Calculated properties

formula, symmetry, case, theory, remark, result, experiment
Ba2LaBiO6 (barium lanthanum bismuth oxide), #12, -3% uniaxial strain along [010], HSE, -, average volume per atom 17 A^3/atom, -
NbTaAl2 intermetallic, #65, -, MS1, -, electronic density of states near the Fermi level (within about 0.2 eV) 0.431 states/eV per atom, -
In2Ga2AsP3, #5, -, HSE, -, D_calc 4.740 g/cc; average nearest-neighbor distance 2.430 Å; unit-cell parameter a 12.75 Å; lattice parameter b 5.744 Å; c lattice constant 5.745 Å; interaxial angle β in the conventional cell 116.6 deg, -
CsCdHgGaSe4, #5, -, r2SCANh, -, computed band gap 2.1 eV, -
Sc2ZrN2, R-3m, -, GGA-PBEsol, -, average volume per atom 14 A^3/atom, -
Sc2IrCu intermetallic, #225, +0.8% biaxial strain in the (110) plane, r²SCAN, -, electronic density of states near the Fermi level (within about 0.2 eV) 0.558 states/eV per atom; average band velocity magnitude at EF 5.110 10⁵ m/s; strain-induced change in total energy 1.301 meV/atom; half-trace of the in-plane stress tensor (compression negative) 1.571 GPa, -
NaLiTe (sodium lithium telluride), #216, -, LDA+SOC, -, computed band gap 2.0 eV, -
CaSnAs2 (calcium tin arsenide), #122, -, DSH, -, computed Eg^dir 1.554 eV, -
TaFeCoSi (tantalum iron cobalt silicide), #216, -, DFT-LDA, -, electronic density of states near the Fermi level (within about 0.2 eV) 0.378 states/eV per atom; average band velocity magnitude at EF 2.246 10⁵ m/s; spin polarization ratio near the Fermi energy 47.98 %; largest atomic spin magnetic moment 1.007 μB, -
HfTi2In3, P-3m1, -, MS-B86bl, -, electronic density of states near the Fermi level (within about 0.2 eV) 0.852 states/eV per atom, -
TiVGe, I4/mmm, -, GGA-PBEsol, -, incompressibility 163 GPa, -
aluminium tetraoxycarbide, #36, -, HSE, -, computed band gap 5.2 eV, -
AgAlSiTe4, #82, -, PET-OMAD-S (machine-learned potential), without LO-TO splitting, maximum zone-center phonon frequency (no LO-TO splitting) 363 cm-1, -
Mg2CdZnO4 (magnesium cadmium zinc oxide), #38, -, PET-OMAD-S+D3(BJ) (machine-learned potential), -, minimum optical phonon frequency ω_min at the Γ point (imaginary modes negative) 67.82 cm-1; isotropic average of the lattice thermal conductivity tensor at 300 K 16.11 W m-1 K-1; isotropic average of the lattice thermal conductivity tensor at 300 K in the absence of isotopic disorder 16.96 W m-1 K-1, -
GaAl2P3 (gallium aluminum phosphide), #119, -, r²SCAN, -, unit-cell parameter a 3.868 Å; c lattice constant 16.37 Å; D_calc 2.937 g/cc; average nearest-neighbor distance 2.366 Å; shortest Al–X distance (X in the first shell) 2.365 Å; longest Al bond length in the first coordination shell 2.368 Å, -
bismuth orthoniobate, #36, -1% biaxial strain in the (001) plane, GGA-PBEsol, without LO-TO splitting, maximum zone-center phonon frequency (no LO-TO splitting) 856 cm-1, "unstrained BiNbO4 (Pnna): highest zone-centre phonon 894 cm⁻¹ (powder, Raman scattering at room temperature)"